Calculated properties

Task: estimate the r2SCAN+SOC result for the (11-20) face of SrZn2 [P6/mmm] (t_film = 11.1 Å).
Answer: vacuum work function 3.05 eV

Task: estimate the r2SCAN meta-GGA result for Ca2Zn3Ga4Al [P-4m2] (remark: doubtful).
Answer: near-Fermi-level density of states (DOS, window half-width ≈ 0.4 eV) 0.275 states/eV per atom

Task: estimate the DFT (PBEsol) result for Co3NiCu3 [Imm2].
Answer: atomic volume 10.8 Å3/atom

Task: estimate the HSE06 hybrid DFT result for the neutral Cd vacancy (V_Cd) in Cd2HgO3 [Cm] (30-site supercell).
Answer: calculated maximum gap around the Fermi energy 0.753 eV, calculated highest occupied to lowest unoccupied eigenvalue gap 0.598 eV, net spin magnetic moment per cell 2 μB and maximum local spin moment 0.587 μB

Experiment gives bulk SrCuSF (P4/nmm) a band gap of 3.1 eV.
Q: What does SG4 give for the (100) face of SrCuSF [P4/nmm] (t_film = 5.8 Å)?
A: The calculated band gap is 1.00 eV.

Task: estimate the MACE-MPA-0 (machine-learned potential) result for a substitutional Ga impurity at the As site (Ga_As) in ZrNi5As [P4/mmm] (site fraction 1/4).
Answer: substitution energy E_sub 0.46 eV

Task: estimate the r2SCAN meta-GGA result for the (100) face of TaAsO5 [P4/n] (t_film = 13.3 Å).
Answer: calculated lowest direct bandgap 3.346 eV

Task: estimate the DFT (PBEsol) result for the (11-20) face of BaCuSb [P6_3/mmc] (t_film = 4.5 Å).
Answer: E_surf 0.69 J/m^2

Q: What does DFT (PBEsol) give for the (110) face of TiIr4Al5 [P4/mmm] (t_film = 6.2 Å)?
A: The near-Fermi-level density of states (DOS, window half-width ≈ 0.2 eV) is 0.670 states/eV per atom.

Task: estimate the r2SCAN+rVV10 result for ordered Cd0.25Hg0.75Se0.25Te0.75 [Amm2].
Answer: calculated highest occupied to lowest unoccupied eigenvalue gap 0.000 eV

Q: What does MS2 give for body-centered cubic vanadium?
A: The near-Fermi-level density of states (DOS, window half-width ≈ 0.4 eV) is 1.679 states/eV per atom.

Task: estimate the vdW-DF-cx result for Ru6IrAg [P4/mmm].
Answer: near-Fermi-level density of states (DOS, window half-width ≈ 0.4 eV) 1.192 states/eV per atom

Q: What does r2SCAN+SOC give for a substitutional Al impurity at the Ge site (Al_Ge) in HfGeS [P4/nmm] (site fraction 1/8)?
A: The substitution energy E_sub is -0.12 eV.

Task: estimate the r2SCAN meta-GGA result for the (100) face of Ca2Ni2Ga3 [C2/m] (t_film = 8.9 Å).
Answer: vacuum work function 3.11 eV

Q: What does HSEsol give for the (100) face of IrSiTe [P2_1/c] (t_film = 11.5 Å)?
A: The electron affinity χ is 4.75 eV.

Task: estimate the HSE06 hybrid DFT result for a substitutional Sb impurity at the Pb site (Sb_Pb) (site 1 of 3) in SrPb3Ti4O12 [Amm2] (site fraction 1/6).
Answer: calculated highest occupied to lowest unoccupied eigenvalue gap 0.000 eV

Task: estimate the DFT (PBEsol) result for neutral interstitial H (H_i) in Ti3Ni4Ge2Si2 [C2/m] (33 atoms per supercell, pure elements as reference).
Answer: formation energy 0.57 eV

Task: estimate the HSE06 hybrid DFT result for the (110) surface of Sc2NbZn [P4/mmm] (6.5 Å film).
Answer: calculated band gap 0.00 eV

Task: estimate the DFT (PBEsol) result for ScGaSi2O7 [C2].
Answer: incompressibility 171 GPa

Task: estimate the r2SCAN meta-GGA result for a substitutional Sn impurity at the vanadium site (Sn_V) in A15 V3Ir (site fraction 1/24).
Answer: near-Fermi-level density of states (DOS, window half-width ≈ 0.4 eV) 0.728 states/eV per atom

Q: What does HSE06 hybrid DFT give for a substitutional Mo impurity at the Cr site (Mo_Cr) in WCr4Ga [F-43m] (site fraction 1/16)?
A: The substitution energy E_sub is -0.43 eV.

Q: What does PBEsol+DMFT give for a substitutional Li impurity at the Mn site (Li_Mn) in MnFeCo2Ni4 [P-4m2] (site fraction 1/4)?
A: The maximum dynamically screened moment of a d shell in the paramagnetic state is 3.419 μB and the largest instantaneous d-electron local moment is 3.608 μB.

Task: estimate the vdW-DF2 result for a substitutional Ge impurity at the P site (Ge_P) in Ag2CuPS4 [I-4] (site fraction 1/4).
Answer: substitution energy E_sub -0.14 eV

Task: estimate the HSE06 hybrid DFT result for W3RuIr2 [P4/mmm].
Answer: near-Fermi-level density of states (DOS, window half-width ≈ 0.2 eV) 0.487 states/eV per atom